Calculated properties

V₂RhCoGe₂ (No. 31) by vdW-DF-cx → theoretical energy band gap 0.0 eV
hexagonal CdTe by PBE0@PBE → theoretical energy band gap 2.2 eV; vs expt.: CdTe (P63mc): band gap = 1.47 eV (film, UV-Vis absorption)
HfSSe (P21/m), sheet, 1 layer by HSEsol → theoretical energy band gap 1.4 eV
Li3LaBi2, (10-10) film, about 12 Å thick, with In for the outermost Li by PBE+D3 → theoretical energy band gap 0.0 eV
NaInF₄ (11-20) surface (No. 166), film 3.9 angstroms in thickness by DFT-LDA → theoretical energy band gap 4.6 eV
2H-ZnSe by HSE06@PBE → theoretical energy band gap 2.4 eV; vs expt.: band gap = 2.8 eV (wurtzite, 0 K, direct)
Ga₂AlP₃ (010) surface (No. 44), film 11.7 angstroms in thickness by HSE06@PBE → theoretical energy band gap 1.9 eV
AlInB₂N₄ (No. 8) by DFT (r2SCAN) → theoretical energy band gap 1.4 eV
ZnCd₂Hg₃S₃Te₃ (010) surface (No. 8), film 13.0 angstroms in thickness by r²SCAN+rVV10 → theoretical energy band gap 0.8 eV
Rb₅Sr₂Bi₃ (100) surface (No. 139), film 5.9 angstroms in thickness by MS2 → theoretical energy band gap 0.4 eV
galena (PbS) (No. 225), (001) facet, film 8.9 angstroms in thickness by hybrid DFT (HSE06) → theoretical energy band gap 1.4 eV; vs expt.: bulk PbS (NaCl type, Fm-3m): band gap = 0.42 eV
In2AlSb3 (P3m1) by SCAN → theoretical energy band gap 0.3 eV